orthorhombic CuNiC₄N₄ in Cmcm by rVV10 => max. atomic spin moment m_s 0.650 μ_B
trigonal Bi₂CeLi₃ in P3̄m1 by WC => max. atomic spin moment m_s 0.951 μ_B
rhombohedral AlRuCl₆ in R3̄m, [0001] axis strained uniaxially by -2% by sX-LDA (remark: not the ground state) => max. atomic spin moment m_s 0.973 μ_B
monoclinic CdMnFr₂BrCl₅ in Cm by SCAN+rVV10 => max. atomic spin moment m_s 4.523 μ_B
InNiF6 in R-3 by r2SCAN+rVV10 => max. atomic spin moment m_s 2.248 μ_B
tetragonal MoCs₂OF₅ in I4mm, (001) biaxial strain, ε_∥ = -3.6%, ε_⊥ = 0 by r²SCAN => max. atomic spin moment m_s 0.532 μ_B, strain energy E_s 7.231 meV atom⁻¹, mean in-plane normal stress in the tension-positive convention -1.670 GPa
wolframite-type MoNiO₄ in P2/c, -1% equibiaxial strain in (010) by r²SCAN (remark: not the ground state) => max. atomic spin moment m_s 1.642 μ_B, strain energy E_s 1.905 meV atom⁻¹, mean in-plane normal stress in the tension-positive convention -2.945 GPa; vs experiment: unstrained MoNiO4 (C2/m): ordered moment 1.62 μB (for Ni, 1.5 K, neutron powder diffraction)
cubic CoNbSi in F4̄3m, fixed VCoSi cell by EV93 => max. atomic spin moment m_s 0.000 μ_B
monoclinic NiNaO₂ in P2₁/c, [100]–[010] shear strain: +1.5% by r2SCAN+rVV10 => max. atomic spin moment m_s 0.863 μ_B, strain energy E_s 0.446 meV atom⁻¹, τ_shear 0.989 GPa; vs experiment: unstrained NiNaO2 (monoclinic Jahn-Teller distorted layered structure, C2/m): ordered moment 1 μB (powder, for Ni, neutron diffraction)
rhombohedral OsNaO₃ in R3̄c by r²SCAN => max. atomic spin moment m_s 1.200 μ_B; vs experiment: OsNaO3 (perovskite, Pnma): ordered moment 1 μB (for Os)
cubic AlCoMn₂ in F4̄3m, [001] axis strained uniaxially by -0.5% by HSE => max. atomic spin moment m_s 3.751 μ_B, strain energy E_s 0.119 meV atom⁻¹, σ_uniaxial (tensile > 0) -0.570 GPa
triclinic NiLaO₄ in P1̄, ε = +2% along [001], all other strain components zero by HISS => max. atomic spin moment m_s 0.925 μ_B
monoclinic CoAuNa₂O₄ in Cm, (100) biaxial strain, ε_∥ = +1.5%, ε_⊥ = 0 by OFR2 => max. atomic spin moment m_s 1.565 μ_B
rhombohedral MoLi₂NaF₆ in R3̄, [0001] axis strained uniaxially by +1.5% by LDA => max. atomic spin moment m_s 2.498 μ_B
orthorhombic VRb₂I₃F in Immm, fixed K₂VI₃F cell by HSE => max. atomic spin moment m_s 2.431 μ_B
triclinic SnCuF₆ in P1̄, [010] axis strained uniaxially by -1.5% by GGA-PBEsol => max. atomic spin moment m_s 0.753 μ_B, strain energy E_s 0.225 meV atom⁻¹, σ_uniaxial (tensile > 0) -0.355 GPa
orthorhombic CrCuO₂ in Cmcm, pressure: 1.5 GPa by DD-r2SCANH => max. atomic spin moment m_s 2.548 μ_B; vs experiment: CrCuO2 (R-3m): ordered moment 2.8 μB (for Cr, give or take 0.2, the largest moment of an elliptical helix, at 5 K, by neutron diffraction, on a single crystal)
NaTlFe2Se4 in C2, on the lattice of NaTlFe2S4 by HSE => max. atomic spin moment m_s 3.303 μ_B
monoclinic VMg₃O₄ in P2/c, (100) biaxial strain, ε_∥ = -3.6%, ε_⊥ = 0 by r²SCAN => max. atomic spin moment m_s 2.194 μ_B, mean in-plane normal stress in the tension-positive convention -17.73 GPa
orthorhombic Mo₂BaO₄ in Imma by PBEsol+SOC => max. atomic spin moment m_s 1.997 μ_B, maximum absolute site-resolved orbital moment m_orb 0.065 μ_B
ZrVBr6 in P-31m by r2SCAN+D3(BJ)-ATM => max. atomic spin moment m_s 2.515 μ_B
tetragonal MnFr₂I₂Cl₄ in I4/mmm, +0.5% equibiaxial strain in (001) by GGA-PBEsol => max. atomic spin moment m_s 2.911 μ_B, strain energy E_s 0.124 meV atom⁻¹, mean in-plane normal stress in the tension-positive convention 0.138 GPa
cubic Tl₂MoNaF₆ in Fm3̄m, +1% equibiaxial strain in (111) by LDA => max. atomic spin moment m_s 2.520 μ_B
rhombohedral VMgI₄ in R3̄m, [112̄0] axis strained uniaxially by +3.6% by r2SCAN+D3(BJ) => max. atomic spin moment m_s 2.824 μ_B, strain energy E_s 6.347 meV atom⁻¹, σ_uniaxial (tensile > 0) 1.657 GPa